Calculated properties

r2SCAN gives TiS (P-6m2) an orientation-averaged linear CTE (1000 K) of 10.1 10⁻⁶/K and an orientation-averaged linear CTE (1300 K) of 10.2 10⁻⁶/K.

r2SCAN gives Sc3GaO6 (R-3) an orientation-averaged linear CTE (1000 K) of 8.8 10⁻⁶/K and an orientation-averaged linear CTE (1300 K) of 8.9 10⁻⁶/K.

r2SCAN predicts that GaFe3Ge2 (P6/mmm) has an orientation-averaged linear CTE (100 K) of 6.3 10⁻⁶/K, an orientation-averaged linear CTE (200 K) of 10.2 10⁻⁶/K, an orientation-averaged linear CTE (300 K) of 11.3 10⁻⁶/K, an orientation-averaged linear CTE (400 K) of 11.8 10⁻⁶/K, an orientation-averaged linear CTE (500 K) of 12.1 10⁻⁶/K and an orientation-averaged linear CTE (700 K) of 12.4 10⁻⁶/K.

r2SCAN predicts that Hf3GeO8 (P-43m) has an orientation-averaged linear CTE (100 K) of 2.7 10⁻⁶/K, an orientation-averaged linear CTE (200 K) of 4.9 10⁻⁶/K, an orientation-averaged linear CTE (300 K) of 6.1 10⁻⁶/K, an orientation-averaged linear CTE (400 K) of 6.8 10⁻⁶/K, an orientation-averaged linear CTE (500 K) of 7.2 10⁻⁶/K and an orientation-averaged linear CTE (700 K) of 7.6 10⁻⁶/K.

r2SCAN predicts that Zn2MnBa2As2O2 (I4/mmm) has an orientation-averaged linear CTE (100 K) of 11.5 10⁻⁶/K, an orientation-averaged linear CTE (200 K) of 15.0 10⁻⁶/K, an orientation-averaged linear CTE (300 K) of 15.8 10⁻⁶/K, an orientation-averaged linear CTE (400 K) of 16.2 10⁻⁶/K, an orientation-averaged linear CTE (500 K) of 16.3 10⁻⁶/K and an orientation-averaged linear CTE (700 K) of 16.4 10⁻⁶/K.

r2SCAN predicts that SnNb2C MAX phase has an orientation-averaged linear CTE (1000 K) of 8.6 10⁻⁶/K and an orientation-averaged linear CTE (1300 K) of 8.6 10⁻⁶/K.

r2SCAN gives brookite TiO2 (Pbca) an orientation-averaged linear CTE (1000 K) of 7.9 10⁻⁶/K and an orientation-averaged linear CTE (1300 K) of 8.0 10⁻⁶/K.

r2SCAN predicts that calcium ferrite-type Al2MgO4 has an orientation-averaged linear CTE (1300 K) of 11.8 10⁻⁶/K.

r2SCAN predicts that M-TaGdO4 has an orientation-averaged linear CTE (1000 K) of 9.8 10⁻⁶/K.

r2SCAN+rVV10 gives Ga2CuAsTe2 (I-4m2) an orientation-averaged linear CTE (1000 K) of 8.6 10⁻⁶/K and an orientation-averaged linear CTE (1300 K) of 8.6 10⁻⁶/K.

r2SCAN gives GaGd3O6 (Cmc21) an orientation-averaged linear CTE (100 K) of 3.9 10⁻⁶/K, an orientation-averaged linear CTE (200 K) of 6.9 10⁻⁶/K, an orientation-averaged linear CTE (300 K) of 8.2 10⁻⁶/K, an orientation-averaged linear CTE (400 K) of 8.9 10⁻⁶/K, an orientation-averaged linear CTE (500 K) of 9.2 10⁻⁶/K and an orientation-averaged linear CTE (700 K) of 9.5 10⁻⁶/K. Experiment gives GaGd3O6 (Cmc21) a linear thermal expansion coefficient of 9.76 10⁻⁶/K (polycrystal, 298 to 1273 K, high-temperature X-ray diffraction).

r2SCAN predicts that M-YTaO4 (C2/c) has an orientation-averaged linear CTE (1000 K) of 9.5 10⁻⁶/K.

r2SCAN predicts that Pt (Fm-3m) has an orientation-averaged linear CTE (100 K) of 7.9 10⁻⁶/K, an orientation-averaged linear CTE (200 K) of 9.4 10⁻⁶/K, an orientation-averaged linear CTE (300 K) of 9.8 10⁻⁶/K, an orientation-averaged linear CTE (400 K) of 10.0 10⁻⁶/K, an orientation-averaged linear CTE (500 K) of 10.1 10⁻⁶/K and an orientation-averaged linear CTE (700 K) of 10.3 10⁻⁶/K. When it is measured, the linear thermal expansion coefficient is 9.17 10⁻⁶/K (300 K, literature experiment).

r2SCAN+U gives delafossite PdCoO2 an orientation-averaged linear CTE (1000 K) of 8.2 10⁻⁶/K and an orientation-averaged linear CTE (1300 K) of 8.3 10⁻⁶/K.

r2SCAN predicts that AlF3 (Cmcm) has an orientation-averaged linear CTE (100 K) of 4.0 10⁻⁶/K, an orientation-averaged linear CTE (200 K) of 8.4 10⁻⁶/K, an orientation-averaged linear CTE (300 K) of 11.1 10⁻⁶/K, an orientation-averaged linear CTE (400 K) of 12.5 10⁻⁶/K, an orientation-averaged linear CTE (500 K) of 13.4 10⁻⁶/K and an orientation-averaged linear CTE (700 K) of 14.2 10⁻⁶/K.

r2SCAN predicts that ZnNi4Zr (F-43m) has an orientation-averaged linear CTE (100 K) of 6.6 10⁻⁶/K, an orientation-averaged linear CTE (200 K) of 9.6 10⁻⁶/K, an orientation-averaged linear CTE (300 K) of 10.6 10⁻⁶/K, an orientation-averaged linear CTE (400 K) of 10.9 10⁻⁶/K, an orientation-averaged linear CTE (500 K) of 11.1 10⁻⁶/K and an orientation-averaged linear CTE (700 K) of 11.4 10⁻⁶/K.